Cu3Pd5 (space group I4/mmm) by PBEsol → DOS near EF (about ±0.2 eV) 0.834 states/eV per atom
In5 N6 Y1 (space group P31m) by GFN1-xTB (tight binding) → min. optical phonon freq. at Γ (imag. as negative) 65.68 cm-1
disodium oxide (space group Pnma), uniaxial [100] strain of +3%, laterally clamped by r2SCAN → me* 0.34 m_e
WS2, sheet, +4.5% uniaxial strain along a shortest lattice vector by PBE → E_strained − E_unstrained 22.08 meV atom⁻¹, σ2D (uniaxial, tensile positive) 5.151 N/m
Al1 Ga1 O3 (space group Cm), +1.5% isotropic strain within the (001) plane by HSE06@PBE → computed bandgap energy 4.89 eV; vs experimental value: Al1 Ga1 O3 (alloy, R-3c): band gap = 6.45 eV (film, XPS energy-loss onset)
Al1 B5 N6 (space group R32), +2% (0001) biaxial strain, out-of-plane dimension fixed by PBE+D3(BJ) → mean nearest-neighbor separation 1.516 angstrom, shortest Al–neighbor distance in the first coordination shell 1.764 angstrom, longest center-to-vertex distance in the Al coordination polyhedron 1.764 angstrom
ordered BiSbTe1.5Se1.5, freestanding sheet by HSE06@PBE → computed bandgap energy 0.82 eV
zinc-blende Sn0.5Ge0.5, strained +2.25% in shear between [110] and [001] by PBE → DOS near EF (about ±0.2 eV) 0.058 states/eV per atom, E_strained − E_unstrained 1.463 meV atom⁻¹, shear stress τ 0.731 GPa
Ag2CoV2O7 (space group P-421m) by r2SCAN → magnetic moment 0.25 μ_B/atom
Cu2O (space group Pn-3m) by PBE → stiffness matrix element C11 107.6 GPa, stiffness matrix element C12 103.8 GPa, stiffness matrix element C44 -0.23 GPa; vs experimental value: C11 = 121 GPa, C12 = 105 GPa, C44 = 13.6 GPa (cuprite, 293 K)
Cu2SnGeO6 (space group R3) by r2SCAN0 → largest on-site spin moment 0.731 μ_B
niobium diselenide, freestanding sheet by PBEsol → DOS near EF (about ±0.2 eV) 0.684 states/eV per atom, mean 2D Young's modulus 76.26 N/m
ordered Ta0.25Nb0.75As0.5P0.5 (space group Cm) by PET-OMat-S (machine-learned potential) (remark: without LO-TO splitting) → highest Γ-point phonon frequency 378 cm-1
MgNiO2 (space group R-3m) by PBE → V/N 9.4 Å3/atom
TaSi4Ge5 (space group Cm) by PBEsol → ⟨dNN⟩ (Ta site, 4-fold coordination) 2.525 angstrom
ordered Hf0.5Zr0.5O2 (space group Cmmm), +2% [100] uniaxial strain by WC → V/N 12.8 Å3/atom